[LDA (VWN)] rhombohedral MoS2: directionally averaged hole effective mass (harmonic mean) = 0.684 m₀; vs expt.: MoS2 (2H, P63/mmc): hole mass = 0.8 m_e (in the basal plane, 20 K, ARPES)